Simulation summary

Crystal & Symmetry & System & Theory & Remark & Result & measured \\
\hline
HfZr4Zn5 & P4/mmm & - & HSEsol+SOC & - & theoretical energy gap 0.00 eV & - \\
MgCdHg$_2$S$_4$ & #156 & - & MACE-MPA-0 (machine-learned potential) & without LO-TO splitting & highest phonon wavenumber at q = 0 (without LO–TO splitting) 329 cm^-1 & - \\
Cd2LaNi & Cmcm & +1.5% uniaxial strain along [010] & r2SCAN-L & - & theoretical energy gap 0.00 eV & - \\
Nb4Pt2In5 & P2/m & - & r2SCAN meta-GGA & - & mean atomic volume 19.1 Å3/atom & - \\
Sn$_2$GeSi$_5$ & #1 & - & PET-MAD-S 1.6 (machine-learned potential) & - & formation energy 0.13 eV atom⁻¹ & - \\
Ru2CuAl6 & C2/c & -0.5% uniaxial strain along [010] & HSE06 hybrid DFT & - & mean atomic volume 16.5 Å3/atom & - \\
CaIn2SiO6 & Cc & -1.2% biaxial strain in the (001) plane & r2SCAN0 & - & theoretical energy gap 4.93 eV & - \\
FePdSe$_4$ & #14 & - & PET-OMat-S (machine-learned potential) & - & mean atomic volume 18.2 Å3/atom & - \\
CoAuCuBi3 & P-3m1 & at 6 GPa & r2SCAN meta-GGA & - & a 4.251 angstrom; c-axis lattice parameter 15.77 angstrom; crystal density 12.73 g/cm^3; avg. NN distance r$_{NN}$ 2.644 angstrom; shortest Cu–neighbor distance in the first coordination shell 2.499 angstrom; longest center-to-vertex distance in the Cu coordination polyhedron 2.789 angstrom & - \\
C$_6$HBr$_2$N$_3$O$_6$ & #5 & - & DD-RSH-CAM & - & theoretical E$_g$^dir 5.170 eV & - \\
LaNiO3 & Pm-3m & - & AM05+U & - & mean atomic volume 10.6 Å3/atom & LaNiO3 (R-3c): volume 11.25 Å³/atom (diffraction) \\
SrCaPt$_2$O$_6$ & #12 & - & SevenNet-0 (machine-learned potential) & without LO-TO splitting & highest phonon wavenumber at q = 0 (without LO–TO splitting) 671 cm^-1 & - \\
La$_2$Pd$_4$Al$_3$Si & #115 & +2.4% biaxial strain parallel to (100), zero out-of-plane strain & rMS-RPBEl & doubtful & near-Fermi-level density of states (DOS, window half-width ≈ 0.2 eV) 0.620 states/eV per atom & - \\
MoCoB$_2$ & #62 & - & SevenNet-l3i5 (machine-learned potential) & - & lowest optical phonon frequency at Γ (imaginary shown as negative) 83.18 cm^-1 & - \\
Hf$_2$SnSSe$_5$ & #156 & -1% isotropic strain within the (0001) plane & r2SCAN+D3(BJ) & - & harmonic average of the effective mass of holes over crystal directions 0.297 m0; energy difference ΔE with respect to the unstrained lattice 2.517 meV atom⁻¹; mean biaxial stress (tension positive) -1.572 GPa & - \\
MoFe$_2$Ni$_5$ & #139 & - & PET-OMat-S (machine-learned potential) & - & isotropic shear modulus μ (Hill approximation) 83.64 GPa; isotropic Young's modulus in the Voigt–Reuss–Hill (VRH) scheme 218.4 GPa; elastic stiffness constant C$_{11}$ 317.1 GPa; elastic stiffness constant C$_{12}$ 83.24 GPa; elastic stiffness constant C$_{13}$ 152.8 GPa; elastic stiffness constant C$_{33}$ 277.3 GPa & - \\
strontia & #194 & +1% isotropic strain within the (11$\bar{2}$0) plane & HSE06 hybrid DFT & - & strain along the (11$\bar{2}$0) plane normal -0.582 % & - \\
Cs$_2$NbBr$_4$I$_2$ & #139 & - & vdW-DF-C09 & doubtful: it includes the strain energy of another functional's geometry & formation energy -1.68 eV atom⁻¹ & - \\
Ca5Pt2Sn & I4/mcm & on the lattice of Sr5Pt2Sn & DFT (PBEsol) & - & incompressibility 19 GPa & - \\
Zr2CoGe2 & C2/m & at 20 GPa & MACE-MPA-0 (machine-learned potential) & - & mean atomic volume 15.3 Å3/atom & - \\
La$_2$YLuO$_6$ & #6 & - & DFT (PBEsol) & - & theoretical E$_g$^dir 4.070 eV & - \\
TlNbOBr$_4$ & #5 & +1.6% isotropic strain within the (010) plane & B1WC & - & theoretical E$_g$^dir 2.311 eV & - \\
Ni$_4$Sn$_3$Bi & #8 & - & r2SCAN meta-GGA & - & theoretical energy gap 0.00 eV & - \\
Sr$_4$PdAg$_3$ & #166 & - & PET-OMat-S (machine-learned potential) & without LO-TO splitting & highest phonon wavenumber at q = 0 (without LO–TO splitting) 126 cm^-1 & - \\
Zr$_3$NO & #148 & under +2.25% shear between [1$\bar{1}$00] and [0001] & r2SCAN meta-GGA & - & near-Fermi-level density of states (DOS, window half-width ≈ 0.2 eV) 0.456 states/eV per atom; energy difference ΔE with respect to the unstrained lattice 2.488 meV atom⁻¹; shear stress 2.437 GPa & - \\
Pb6SSeTe4 & Cm & -2% biaxial strain in the (100) plane & r2SCAN meta-GGA & - & energy difference ΔE with respect to the unstrained lattice 8.226 meV atom⁻¹; mean biaxial stress (tension positive) -2.147 GPa & - \\
NbSnS3Se & P3m1 & - & r2SCAN+rVV10 & - & formation energy -0.83 eV atom⁻¹ & - \\
hafnium(IV) telluride & #186 & +0.8% isotropic strain within the (0001) plane & rev-vdW-DF2 & - & mean atomic volume 30.7 Å3/atom & - \\
MnSn$_6$ & #63 & - & DFT (PBEsol) & - & mean atomic volume 24.0 Å3/atom & - \\
indium(II) selenide & - & free-standing 2D crystal, uniaxial ε = +0.8% along the shortest lattice translation & PBE0@PBE & - & theoretical energy gap 2.80 eV & - \\
GePbC & #109 & - & DFT-LDA & - & formation energy 0.99 eV atom⁻¹ & - \\
RuPd$_4$IrSi$_3$ & #38 & - & optB86b-vdW & doubtful: it includes the strain energy of another functional's geometry & formation energy -0.50 eV atom⁻¹ & - \\